First-principles data

Calculations on Sc2Se2S (R-3m) with r2SCAN+rVV10 yield a rigidity modulus of 24 GPa and a Young's modulus (Y) of 59 GPa.

With r²SCAN, we obtain for spinel Co3Se4 (Fd-3m) a rigidity modulus of 50 GPa and a Young's modulus (Y) of 126 GPa.

Calculations on SnHf6Pt7S28 (R-3, #148) with r2SCAN+rVV10 yield a rigidity modulus of 23 GPa and a Young's modulus (Y) of 58 GPa.

Calculations on V5Nb3O20 (P4, #75) with r2SCAN+U yield a rigidity modulus of 42 GPa and a Young's modulus (Y) of 95 GPa.

With r2SCAN+rVV10, we obtain for Mg2GeP2Se (I-4m2, #119) a rigidity modulus of 25 GPa and a Young's modulus (Y) of 66 GPa.

Calculations on Al5La9S21 (R3, #146) with r²SCAN yield a rigidity modulus of 29 GPa and a Young's modulus (Y) of 75 GPa.

Calculations on Cu4Ge11Te13 (Cm, #8) with r²SCAN yield a rigidity modulus of 21 GPa and a Young's modulus (Y) of 53 GPa.

With r2SCAN+rVV10, we obtain for YbTe (Fm-3m) a rigidity modulus of 33 GPa and a Young's modulus (Y) of 79 GPa.

With r2SCAN+rVV10, we obtain for ε-SnCu3 (Pmmn, #59) a rigidity modulus of 48 GPa and a Young's modulus (Y) of 129 GPa. In the lab, it shows a shear modulus of 46.7 GPa (ultrasonic pulse-echo) and a Young's modulus of 123.2 GPa (ultrasonic pulse-echo).

Calculations on La2O2Te3I2 (P-3m1, #164) with r2SCAN+rVV10 yield a rigidity modulus of 16 GPa and a Young's modulus (Y) of 40 GPa.

Calculations on ZnSi2C2 (R-3m, #166) with r²SCAN yield a rigidity modulus of 69 GPa and a Young's modulus (Y) of 181 GPa.

With r2SCAN+rVV10, we obtain for Ta2As (Pnnm, #58) a rigidity modulus of 103 GPa and a Young's modulus (Y) of 266 GPa.